## SrPd2Al (Pmmn)
SCAN results
near-Fermi-level density of states (DOS, window half-width ≈ 0.4 eV): 0.351 states/eV per atom

## Cu2AlFeS4 (I-4)
DFT (r2SCAN) results
maximum site-projected spin moment: 3.588 μB

## ordered Sr0.5Ca0.5O (R-3m), (2+2) SL
hybrid DFT (HSE06) results
effective mass of electrons: 0.54 m₀

## Ca2MgH6 (P-3m1)
hybrid DFT (HSE06) results
volume per atom: 10.4 Å3/atom

## Ti6AlSn (P-3m1), 2 + 2 superlattice
DFT (r2SCAN) results
theoretical band-gap energy: 0.00 eV

## ordered Zr0.5Ti0.5Ge2 (Amm2)
DFT-PBEsol results
volume per atom: 16.7 Å3/atom

## TiAg3 (Pmmn)
EAM (force field) results
θ_D from elastic constants: 247.1 K

## Ba2ScBiN6 (P4/mmm), (2+2) SL
DFT (r2SCAN) results
density: 6.289 g/cm3
mean nearest-neighbour distance: 2.332 angstrom
cell length a: 4.334 angstrom
c: 17.23 angstrom
average distance from Bi to its 6 nearest neighbors: 2.172 angstrom
average distance from Sc to its 6 nearest neighbors: 2.154 angstrom

## ordered BaZr0.5Ti0.5O3 (P4mm), (1+1) SL
DFT-PBEsol results
volume per atom: 13.7 Å3/atom

## CuInTe2 (copper indium telluride) (Pmn21)
TPSSh results
theoretical band-gap energy: 0.19 eV
experimental value: CuInTe2 (I-42d): band gap = 0.95 eV

## ordered Pt2AgIn0.5Ga0.5 (P4/mmm), (1+1) SL
DFT-PBEsol results
volume per atom: 15.8 Å3/atom

## CV2 (P-3m1)
DFT (r2SCAN) results
volume per atom: 10.8 Å3/atom
experimental value: CV2 (Pbcn): volume = 10.99 Å³/atom (diffraction)

## ordered RbSr0.5Ca0.5P (P-4m2)
DFT-PBEsol results
volume per atom: 34.0 Å3/atom

## HfNbS2Te2 (P3m1)
LAK results
remark: doubtful: it includes the strain energy of another functional's geometry
formation enthalpy: -1.02 eV/atom

## Ir4In3Pb3 (P2/m), (1+1) SL
DFT (r2SCAN) results
near-Fermi-level density of states (DOS, window half-width ≈ 0.4 eV): 0.418 states/eV per atom

## ordered Mg0.5Zn0.5O (P3m1), (2+2) SL
PET-OMat-S+D3(BJ) (machine-learned potential) results
Hill-averaged shear modulus G_H: 44.51 GPa
E_VRH: 119.4 GPa
Poisson's ratio from the Hill-averaged bulk and shear moduli: 0.341
speed of sound (longitudinal, polycrystalline): 6.627 km/s
aggregate shear-wave velocity V_S: 3.254 km/s
θ_D from elastic constants: 475.0 K